Simulation summary

Q: What does PBEsol give for Au<sub>3</sub>Mg<sub>2</sub>Pd<sub>3</sub> [No. 25] (superlattice, 1/1 stacking)?
A: The mean atomic volume is 15.9 Å³/atom.

Q: What does PBEsol give for CoNiSi<sub>2</sub> [No. 25] (superlattice, 1/1 stacking)?
A: The mean atomic volume is 11.1 Å³/atom.

Task: estimate the EAM (force field) result for Co<sub>2</sub>FeNi<sub>2</sub>Pt [No. 38] (superlattice, 1/1 stacking).
Answer: mean atomic volume 11.4 Å³/atom

Task: estimate the PET-MAD-S 1.6 (machine-learned potential) result for AuCd<sub>2</sub>In<sub>2</sub>Rh [No. 123] (superlattice, 4/4 stacking).
Answer: mean atomic volume 22.4 Å³/atom

Q: What does r²SCAN give for NY<sub>4</sub> [No. 15]?
A: The mean atomic volume is 28.6 Å³/atom.

Q: What does PET-OMat-S (machine-learned potential) give for Gd2VAsO8 [Pmma] (2 + 2 superlattice)?
A: The mean atomic volume is 14.1 Å³/atom.

Q: What does r²SCAN give for lautite (AsCuS)?
A: The mean atomic volume is 19.3 Å³/atom.
When it is measured, the volume is 19.35 Å³/atom (298 K, diffraction).

Q: What does r²SCAN give for HfInZr<sub>6</sub> [No. 187]?
A: The mean atomic volume is 22.9 Å³/atom.

Task: estimate the PBEsol result for GaMnSm [No. 129].
Answer: mean atomic volume 20.2 Å³/atom

Q: What does MACE-MPA-0 (machine-learned potential) give for Fe4MnCoPt4Ni2 [P4mm] (2 + 2 superlattice)?
A: The mean atomic volume is 13.4 Å³/atom.

Q: What does MACE-MPA-0 (machine-learned potential) give for CrHfN<sub>4</sub>Ti<sub>2</sub> [No. 8]?
A: The mean atomic volume is 9.9 Å³/atom.

Task: estimate the SevenNet-0 (machine-learned potential) result for CrMnP<sub>2</sub> [No. 31].
Answer: mean atomic volume 12.0 Å³/atom